Simulation summary

Compound	Symmetry	Case	Functional	Remark	Highest Γ-point phonon frequency [1/cm]	experiment
tetragonal Cr1 Mg5 Ni2 O8	P4/mmm	-	GGA-PBEsol	without LO-TO splitting	551	-
orthorhombic Ge2 Mn1 Y1	Cmcm	-	GGA-PBEsol	not the ground state; without LO-TO splitting	332	-
trigonal C1 Cr3 N3 Nb1	P3m1	-	PET-OMat-S (machine-learned potential)	without LO-TO splitting	696	-
Cs2AgBiBr6 double perovskite	-	-	GGA-PBEsol	without LO-TO splitting	175	highest zone-centre phonon = 175 cm⁻¹ (single crystal, Raman spectroscopy at 532 nm)
monoclinic Al5 Co2 Ir2 Rh1	C2/m	-	PET-OMat-S (machine-learned potential)	without LO-TO splitting	369	-
monoclinic As1 Ba1 F1 Te2	C2/m	-	PET-MAD-S 1.6+D3(BJ) (machine-learned potential)	doubtful: it relaxed to a cell whose proportions differ from the given one's by over 8%; without LO-TO splitting	261	-
trigonal K1 Na1 Rb1 Sb1	P-3m1	-	GGA-PBEsol	without LO-TO splitting	148	-
CrC	Fm-3m	-3% biaxial strain in the (001) plane, other dimensions held	MACE-MPA-0 (machine-learned potential)	without LO-TO splitting	435	-
tetragonal Hf5 Mn4 Ru1	P4/mmm	-	LDA	doubtful; without LO-TO splitting	242	-
SrCa4Mg	P4/mmm	-	MACE-MPA-0 (machine-learned potential)	without LO-TO splitting	176	-
Mg6CuGa2	P-62m	-	HISS	without LO-TO splitting	260	-
tetragonal Al1 Mo2 Nb3	P4/mmm	-	HSE06	without LO-TO splitting	314	-
tetragonal Au1 Br2 Cs1 I1	I4/mmm	-	GAM	without LO-TO splitting	194	-
orthorhombic Ag1 Cu1 S1	Cmcm	-3% biaxial strain parallel to (001)	GGA-PBEsol	without LO-TO splitting	346	-
tetragonal Au3 Mg4	I4/mmm	-	EAM (force field)	doubtful: it relaxed to a cell whose proportions differ from the given one's by over 8%; without LO-TO splitting	326	-
tetragonal C4H12I2CuN20	P4nc	-	HSE06+D3(BJ)	without LO-TO splitting	3624	-
MgB2O4	I4/m	-	SevenNet-l3i5 (machine-learned potential)	without LO-TO splitting	1060	-
tetragonal Ga1 Nb1 Pt6	P4/mmm	-	GGA-PBEsol	without LO-TO splitting	218	-
cubic Ba2 O6 Ti1 W1	Fm-3m	-	GGA-PBEsol	without LO-TO splitting	711	-
monoclinic Co4 Fe2 Pd3	C2/m	-	GGA-PBEsol	without LO-TO splitting	260	-
monoclinic Al2 O4 Sr1	P2_1/m	-	SevenNet-l3i5+D3(BJ) (machine-learned potential)	without LO-TO splitting	690	-
Ca6In2O	Fm-3m	-	HSE03	without LO-TO splitting	285	-
Ge2SeTe	P4/mmm	-	r²SCAN	without LO-TO splitting	91	-
tetragonal Ba1 Mg4 Sr4	I4/mmm	-	GGA-PBEsol	without LO-TO splitting	180	-
tetragonal Mg3 Se1 Te2	I-4m2	-	PET-MAD-S 1.6 (machine-learned potential)	without LO-TO splitting	305	-
cubic Cd8 Cu3 Ir1	Pm-3m	-	GGA-PBEsol	without LO-TO splitting	179	-
orthorhombic Si2 Ta1 Ti3	Fmm2	-	PET-OMat-S (machine-learned potential)	without LO-TO splitting	436	-
tetragonal Al4 Mg1 Pd5	P4/mmm	-	PET-OMAD-S (machine-learned potential)	without LO-TO splitting	320	-
cubic Ga7 Ti1	Fm-3m	-	HSEsol	without LO-TO splitting	218	-
tetragonal Cr7 Ga1	I4/mmm	-	GGA-PBEsol	doubtful; without LO-TO splitting	329	-
monoclinic C10H2I2O2S2	P2_1/c	external pressure of 6 GPa	rVV10	without LO-TO splitting	3153	-
orthorhombic As1 Cu1 Zr3	Cmcm	-	PET-MAD-S 1.6 (machine-learned potential)	without LO-TO splitting	311	-